Computed values

Mg3SiS4Br2 (No. 4) by HSE06 → theoretical band gap E_g 4.60 eV
K2MnO2 (No. 72) by HSE06 → theoretical band gap E_g 2.50 eV
Ni2Al (No. 62) by r2SCAN → theoretical band gap E_g 0.00 eV
WSeICl2 (No. 71) by HSE06 → theoretical band gap E_g 1.84 eV
RbKNaTe3 (No. 38) by HSE06 → theoretical band gap E_g 0.79 eV
K2Cu3CoO6 (No. 166) by r2SCAN → theoretical band gap E_g 0.00 eV
Y2GeI2 (No. 166) by HSE06 → theoretical band gap E_g 0.59 eV
Be2PI (No. 59) by HSE06 → theoretical band gap E_g 1.65 eV
BaYb4O5 (No. 87) by HSE06 → theoretical band gap E_g 0.85 eV
gold(I) bromide (No. 138) by HSE06 → theoretical band gap E_g 2.59 eV
MnScN2 (No. 141) by r2SCAN → theoretical band gap E_g 0.00 eV
emplectite BiCuS2 by HSE06+D3 → theoretical band gap E_g 1.47 eV; vs observed: band gap = 1.65 eV
Ti2Co3Sn (No. 164) by r2SCAN → theoretical band gap E_g 0.00 eV
titanium carbide (No. 221) by PBE → theoretical band gap E_g 0.00 eV
YAcPdSe2S (No. 63) by DD-r2SCANH with spin-orbit coupling → theoretical band gap E_g 1.32 eV
Cr3O2F4 (P42/mnm) by PBE → theoretical band gap E_g 0.00 eV
Bi2Cd2Se5 (No. 164) by HSE06 → theoretical band gap E_g 0.76 eV
CsHgBr3 (No. 221) by HSE06 → theoretical band gap E_g 0.00 eV; vs observed: CsHgBr3 (trigonal noncentrosymmetric, P32): band gap = 3.0 eV (powder, UV-vis diffuse reflectance)
Ca2Ge2ICl5 (No. 156) by HSE06 → theoretical band gap E_g 0.62 eV
CsMn4AlAs4 (I-4m2) by r2SCAN+rVV10 → theoretical band gap E_g 0.11 eV
Zr5O8Se2 (No. 119) by HSE06 → theoretical band gap E_g 2.26 eV
Fr2GeH6 (No. 186) by HSE06 → theoretical band gap E_g 3.58 eV
NaLu2TaO4F4 (No. 121) by r2SCAN → theoretical band gap E_g 5.94 eV
Ag2TiBr6 (R-3) by GW (G0W0@r2SCAN) → theoretical band gap E_g 2.15 eV
YFe4B4 (P42/n) by r2SCAN → theoretical band gap E_g 0.00 eV
LiThAs (No. 139) by r2SCAN → theoretical band gap E_g 0.00 eV
TiNb2Mo (Fm-3m) by r2SCAN → theoretical band gap E_g 0.00 eV
silicon (No. 178) by r2SCAN → theoretical band gap E_g 1.60 eV; vs observed: Si (crystalline, Fd-3m): band gap = 1.1 eV
K2SeBr2Cl4 (No. 87) by HSEsol → theoretical band gap E_g 2.92 eV
titanium(III) oxide (No. 15) by r2SCAN+U → theoretical band gap E_g 0.97 eV; vs observed: Ti2O3 (α, R-3c): band gap = 0.1 eV (approximate value)
TlAuSe (No. 51) by PBEsol → theoretical band gap E_g 0.00 eV
LuMoO4(OH) (No. 2) by r2SCAN → theoretical band gap E_g 3.65 eV